Q: What does r2SCAN give for rhombohedral Mn3CoSi4 [R3]?
A: The density is 6.07 g/cm³, the energy relative to competing phases is 44 meV/atom, the E_coh is 4.47 eV/atom and the D(E_F) is 0.37 per eV per atom.

Task: estimate the r2SCAN result for rhombohedral La3Pd4 [R-3].
Answer: volume 23.5 A^3/atom

Task: estimate the r2SCAN result for monoclinic CdZnAlSbTe2 [Cm].
Answer: ε_∞ (r2SCAN) 8.62

Task: estimate the r2SCAN result for marcasite FeTe2.
Answer: lattice thermal conductivity along the a axis at 300 K from the Boltzmann transport equation with r2SCAN 19.41 W m-1 K-1, phonon thermal conductivity along b at 300 K from r²SCAN Boltzmann transport calculations 17.51 W m-1 K-1, lattice thermal conductivity along the c axis at 300 K (BTE, r2SCAN) 18.37 W m-1 K-1, mean free path above which phonons carry half of the heat at 300 K (Boltzmann transport, r²SCAN) 90.2 nm, average lattice thermal conductivity κ_L at 300 K without isotope scattering (Boltzmann transport equation, r2SCAN) 19.79 W m-1 K-1 and four-phonon contribution to the total scattering rate of heat-carrying phonons at 300 K (BTE, r2SCAN) 2.7 %
As measured, it has a thermal conductivity of 3.36 W/(m K) (polycrystal, 300 K, measured total).

Q: What does r²SCAN+U give for monoclinic MgCrP2O7 [C2]?
A: The volume is 11.0 A^3/atom.

Task: estimate the HSE06+D3 result for tetragonal Ag2InGaTe4 [I-4].
Answer: calculated minimum direct band gap 1.27 eV, density 6.15 g/cm³ and energy relative to competing phases 2 meV/atom
When AgGa0.5In0.5Te2 (alloy, I-42d) is measured, the band gap is 1.16 eV (film, 295 K, optical absorption edge).

Q: What does a calculation of effective masses (r²SCAN on HSE06's structure, without spin-orbit coupling) give for orthorhombic InAl2N3 [Cmc21]?
A: The splitting between the spin-up and spin-down conduction band minima is 0.00 eV, the energy separation to the next conduction band at the CBM is 2.41 eV, the minimum energy spacing between the highest and second-highest valence bands near the band edge is 0.00 eV, the m_h* along the lightest direction is 0.83 m_e, the largest principal effective mass of holes is 2.92 m_e and the depth of the highest opposite-spin valence state below the valence band maximum is 0.00 eV.

Q: What does r2SCAN give for the (111) surface plane of orthorhombic Fe2NiB [Pnma]?
A: The vacuum work function is 4.15 eV.